Computed values

compound; symmetry; system; theory; atomic volume [Å³/atom]; measured
Co2PdSe4; #1; Cm order; r2SCAN; 17.3; -
Zr5VC6; #12; -0.75% biaxial strain in the (001) plane; PET-OMat-S (machine-learned potential); 12.3; -
MgGe3S2Se2; #166; -; r2SCAN; 20.6; -
AuCl3; P21/c; -; HSE06+D3; 28.5; volume 26.81 Å³/atom (diffraction)
Cd3Be2Se5; #44; -; SevenNet-0+D3(BJ) (machine-learned potential); 23.1; -
Hf2NbS3Te3; #156; -3% biaxial strain in the (0001) plane; r2SCAN+D3(BJ); 23.8; -
CaYAu2Sn2; P-3m1; -; HSE06; 24.3; -
BaLaNiSbO6; Cm; at 4 GPa; PBEsol; 12.5; -
CuAuAl2Se4; #82; at 2 GPa; HSE06; 22.4; -
RuO2; C2/m; -; MACE-MPA-0 (machine-learned potential); 11.6; RuO2 (P42/mnm): volume 10.45 Å³/atom (diffraction)
GeSi12C; #160; -; MACE-MPA-0 (machine-learned potential); 19.3; -
MoRuCo; #194; -; PET-OMat-S (machine-learned potential); 13.2; -
BaNiPdP4; #119; -0.5% uniaxial strain along [100]; r2SCAN; 18.7; -
Li2Ba2AsBi; #40; -; PBEsol; 29.3; -
TaNb10; #12; -; r2SCAN; 18.0; -
ZrTiW2C3; Cm; -; PET-OMat-S (machine-learned potential); 12.2; -
PtPd2Ni4; #160; spins alternating (11-20) planes; PBEsol; 12.5; -
Lu3CuGeS7; #173; -; MACE-MPA-0+D3(BJ) (machine-learned potential); 19.0; -
ordered CoGa0.75Al0.25; #166; -; r2SCAN; 11.4; -
Ni3CuAl4; Pmmm; -; PBEsol; 12.0; -
Sc4BiSe3; #47; -1.2% uniaxial strain along [010]; r2SCAN; 21.9; -
K2TeBr6; #87; -; HSE06; 35.7; K2TeBr6 (Fm-3m): volume 34.47 Å³/atom (diffraction)
PbO; Fm-3m; -; Hartree-Fock; 19.0; PbO (P4/nmm): volume 19.84 Å³/atom (diffraction)
MoAs2; C2/m; -; PET-OMAD-S (machine-learned potential); 16.5; MoAs2 (C2): volume 16.77 Å³/atom (diffraction)